Computed values

monoclinic magnesium tin oxide Mg2SnO4 [C2/m], ε = +1.5% along [100], all other strain components zero by RS-DDH => calculated band gap 5.00 eV
c-Hf3N4, -3% (110) biaxial strain by DD-r²SCANH+SOC => calculated band gap 1.82 eV [measured: unstrained Hf3N4 (I-43d): band gap 1.8 eV (at an unstated temperature, by x-ray absorption and emission)]
tetragonal thallium zinc fluoride Tl2ZnF4 [I4/mmm], +2% (001) biaxial strain, out-of-plane dimension fixed by HSEsol => calculated band gap 4.92 eV
trigonal ordered Al0.5Ga0.5N [P-3m1] by hybrid DFT (HSE06) => calculated band gap 3.09 eV
tetragonal WNi4Al3 intermetallic [I4/mmm], with the lattice vectors of WRu4Al3 by DFT (r2SCAN) => calculated band gap 0.00 eV
rhombohedral Pd2CuSn4 intermetallic [R-3m], +2% (11-20) biaxial strain by optB88-vdW => calculated band gap 0.00 eV
trigonal magnesium niobium oxide Mg4Nb2O9 [P3] by hybrid DFT (HSE06) => calculated band gap 3.83 eV
tetragonal Hf3Mn2Ag intermetallic [P4/mmm], under 15 GPa pressure by vdW-DF2 => calculated band gap 0.00 eV
rhombohedral rubidium gold fluoride RbAuF6 [R-3] by evGW0@r²SCAN => calculated band gap 7.52 eV
VCo4Ga3 [Cmcm], at 2.5 GPa by PBEsol+DMFT => calculated band gap 0.00 eV
PbAg2IrF8 [P2/m] by optPBE-vdW => calculated band gap 0.00 eV
beta-As2Te3, +2.25% (0001) biaxial strain by DFT (LDA) => calculated band gap 0.00 eV [measured: unstrained As2Te3 (amorphous): optical gap 0.87 eV]
trigonal bismuth telluride Bi2Te3 [P-3m1], +1% (0001) biaxial strain by mBEEF => calculated band gap 0.74 eV [measured: unstrained Bi2Te3 (R-3m): band gap 0.15 eV (0 K)]
orthorhombic Ta6W5Nb intermetallic [Immm] by DFT (PBEsol) => calculated band gap 0.00 eV
cubic HfV intermetallic [Pm-3m], parallel spin alignment by OFR2 => calculated band gap 0.00 eV
La2VNiO6 [R-3] by hybrid DFT (HSE06) (remark: not the ground state) => calculated band gap 2.76 eV
tetragonal Br5ClCrCs2 [I4mm] by hybrid DFT (HSE06) => calculated band gap 0.00 eV
rhombohedral C5N4 [R3c] by HSE12 => calculated band gap 8.13 eV
cubic BaBr6Si [Fm-3m] by hybrid DFT (HSE06) => calculated band gap 2.64 eV
LuScTa2O8 [P2], +0.75% biaxial strain in the (100) plane by r²SCANh => calculated band gap 5.50 eV
orthorhombic C7H9N [Fdd2], under 1 GPa pressure by HSE06+D3 => calculated band gap 5.29 eV
monoclinic Ga3In3P2Sb4 [Cm], -1.5% (001) biaxial strain by hybrid DFT (HSE06) => calculated band gap 0.16 eV
tetragonal scandium rhodium zinc boride Sc2Rh4Zn2B [I4/mmm] by PBEsol+DMFT => calculated band gap 0.00 eV
trigonal AlAsIn2Sb2 [P3m1] by DFT (LDA) => calculated band gap 0.00 eV
monoclinic Cl2H4MnO2 [C2/m], ε = +3% along [001], all other strain components zero by mBJ (remark: not the ground state) => calculated band gap 3.88 eV
tetragonal calcium gallium niobium oxide Ca2GaNbO6 [I4/m], with the lattice vectors of Sr2GaNbO6 by hybrid DFT (HSE06) => calculated band gap 5.12 eV
rhombohedral C3H12InN [R3m] by LDA+SOC => calculated band gap 4.17 eV
orthorhombic C2H6Br5SeTa [Cmc21], +0.8% (100) biaxial strain by HSE06+D3(BJ) => calculated band gap 2.92 eV
triclinic C18H12N4 [P-1] by HISS => calculated band gap 2.60 eV
trigonal ordered Sn0.5Ge0.125Si0.375 [P3m1], under 2 GPa pressure by hybrid DFT (HSE06) => calculated band gap 0.00 eV
tetragonal calcium cobalt antimonide CaCoSb2 [P4/nmm], under 8 GPa pressure by DFT (r2SCAN) => calculated band gap 0.00 eV
V4Pt3Co [P4/mmm], on the lattice of V4Ru3Co by DFT (PBEsol) => calculated band gap 0.00 eV